Computed values

Calculations on ordered In$_{0.75}$Ga$_{0.25}$Te$_{0.5}$Se$_{0.5}$ (P3m1, no. 156) (uniaxial strain ∥ [1$\bar{1}$00]: +1%) with DFT-LDA (remark: doubtful: the gap is so narrow that the bands may be crossed or inverted) yield a calculated band gap of 0.03 eV.
Calculations on ordered Ta$_{0.75}$Nb$_{0.25}$Ru (I4/mmm, no. 139) (uniaxial strain ∥ [001]: +2.4%) with DFT (PBE) yield a lattice constant a of 4.298 Å, a lattice constant c of 14.01 Å, a density of 13.35 g/cm³, a mean distance to the nearest neighbour of 2.736 Å, a shortest distance from Ru to its first shell of neighbours of 2.699 Å and a longest distance from Ru to its first shell of neighbours of 3.277 Å.
With r2SCAN meta-GGA, we obtain for Ge$_2$NiRu (Pmn2$_1$, no. 31) (pressurized to 15 GPa) a longest distance from Ni to its first shell of neighbours of 2.519 Å and a change in volume of -6.966 %.
Calculations on TaPbSe2 (P-6m2) (-3% uniaxial strain along [11-20]) with r2SCAN meta-GGA (remark: doubtful) yield an energy relative to the unstrained cell of 7.998 meV/atom.
Calculations on a sheet of CdO$_2$Pb (isotropic in-plane strain of +2%) with HSE03 yield an electron affinity of 2.19 eV.
Calculations on a sheet of SeSnTe with DFT (PBE) yield a lowest optical phonon at the zone centre (negative if imaginary) of 22.81 cm⁻¹.
With DFT (PBEsol), we obtain for a sheet of PbBr$_2$ (lead bromide) a mean in-plane Young's modulus of the sheet of 14.27 N/m.
With r2SCAN meta-GGA, we obtain for Fe$_3$Pb (Fm$\bar{3}$m, no. 225) a density of states within about 0.2 eV of the Fermi level of 1.016 states/eV per atom, a mean Fermi velocity of 2.755 10⁵ m/s, a spin polarisation near the Fermi level of -70.71 % and a largest spin moment on one atom of 2.858 μB.
Calculations on wurtzite cadmium selenide with MACE-MPA-0 (machine-learned potential) (remark: without LO-TO splitting) yield a highest zone-center phonon frequency of 164 cm-1.
Calculations on Nb2CN (C2/m) (-1.5% biaxial strain in the (001) plane) with DFT (PBE) yield a lattice constant a of 9.818 Å, a lattice constant b of 4.368 Å, a lattice constant c of 6.408 Å, a density of 8.106 g/cm³, a mean distance to the nearest neighbour of 2.176 Å and a shortest distance from N to its first shell of neighbours of 2.184 Å.
Measurements on CaZn5 (P6/mmm) find a melting point of 968 K. With DFT (PBEsol), we obtain for CaZn$_5$ (P6/mmm, no. 191) a density of states within about 0.2 eV of the Fermi level of 0.335 states/eV per atom and a melting point of 974.6 K.
Calculations on Co$_3$Ni$_2$Si$_{10}$ (R$\bar{3}$m, no. 166) (-2.4% (11$\bar{2}$0) biaxial strain) with DFT (PBE) yield a density of states within about 0.4 eV of the Fermi level of 0.239 states/eV per atom, an energy relative to the unstrained cell of 15.63 meV/atom and a mean in-plane stress, positive in tension of -8.398 GPa.
With DFT (PBE), we obtain for ZrGeO$_4$ (zirconium germanate) (P$\bar{4}$m2, no. 115) (remark: doubtful) a hole mass (harmonic mean over directions) of 1.633 m_e.
Calculations on MoO$_6$Sr$_2$Ti (P4/mmm, no. 123) with DFT-LDA yield a volume of 11.8 Å³/atom.
Calculations on a sheet of ordered In$_{0.5}$Ga$_{0.5}$Se with DFT (PBEsol) yield a lattice constant a of 3.862 Å, a mean distance to the nearest neighbour of 2.554 Å, a height between the outermost atoms of 5.095 Å, a shortest distance from In to its first shell of neighbours of 2.602 Å and a longest distance from In to its first shell of neighbours of 2.608 Å.
With PW91, we obtain for MgPb$_2$Se$_2$Te (Imm2, no. 44) a calculated smallest direct gap of 1.037 eV.
Calculations on Ni2P (P-62m) with DFT (PBEsol) yield a density of states within about 0.2 eV of the Fermi level of 0.611 states/eV per atom.
With DFT (PBEsol), we obtain for CsInMoS$_4$ (F$\bar{4}$3m, no. 216) (with the lattice vectors of CsLiMoS$_4$) a density of states within about 0.2 eV of the Fermi level of 0.716 states/eV per atom.
Calculations on Co2SiO4 (I-42m) with DFT-LDA yield a calculated band gap of 0.00 eV.
With r2SCAN meta-GGA, we obtain for Ca$_2$HgMgPd (Imm2, no. 44) (remark: doubtful: it includes the strain energy of another functional's geometry) a formation energy of -0.53 eV/atom.
With PBE+U, we obtain for Ca$_2$O$_6$VZr (P$\bar{1}$, no. 2) a net magnetic moment of 0.00 μB/atom.
Calculations on NbS$_2$Se$_2$W (P3m1, no. 156) with DFT (PBE) yield a density of states within about 0.2 eV of the Fermi level of 0.464 states/eV per atom.
Experimentally, unstrained YCrO3 (orthorhombic perovskite, Pnma) has an ordered moment of 3 μB (for Cr, neutron diffraction). Calculations on orthorhombic yttrium chromite (-1% (001) biaxial strain) with WC (remark: not the ground state) yield a largest spin moment on one atom of 2.667 μB.
With DFT-LDA, we obtain for Cu$_2$O$_3$Sr (Cmmm, no. 65) (pressurized to 1.5 GPa) a lowest optical phonon at the zone centre (negative if imaginary) of 118.7 cm⁻¹.
Calculations on S$_4$TaW (P$\bar{3}$m1, no. 164) with PBE+D3(BJ) yield a density of states within about 0.4 eV of the Fermi level of 0.315 states/eV per atom.
With GFN1-xTB (tight binding), we obtain for Al2AsP (P3m1) (+3% biaxial strain in the (10-10) plane) a lowest optical phonon at the zone centre (negative if imaginary) of 70.05 cm⁻¹.
Calculations on Mg$_4$N$_4$V (P$\bar{4}$3m, no. 215) (-1.2% (001) biaxial strain) with MACE-MPA-0 (machine-learned potential) yield an energy relative to the unstrained cell of 3.142 meV/atom and a mean in-plane stress, positive in tension of -3.466 GPa.
Calculations on AgCl$_4$Sb (C2/m, no. 12) (+2% (100) biaxial strain) with PBE+D3(BJ) yield an energy relative to the unstrained cell of 2.235 meV/atom and a mean in-plane stress, positive in tension of 0.735 GPa.
With SevenNet-l3i5 (machine-learned potential), we obtain for Ni$_2$PtSn (Fm$\bar{3}$m, no. 225) (remark: without LO-TO splitting) a highest zone-center phonon frequency of 192 cm-1.
Calculations on MgNiO$_2$ (R$\bar{3}$m, no. 166) with PET-OMat-S (machine-learned potential) (remark: without LO-TO splitting) yield a highest zone-center phonon frequency of 542 cm-1.
With DFT (PBEsol), we obtain for AlBN$_2$ (P3m1, no. 156) (+1% (0001) biaxial strain) a hole mass (harmonic mean over directions) of 0.815 m_e, an energy relative to the unstrained cell of 2.656 meV/atom and a mean in-plane stress, positive in tension of 5.321 GPa.
With DFT (PBE), we obtain for ZrNb3Si2Ge2 (Pmm2) (at 12 GPa) a calculated band gap of 0.00 eV.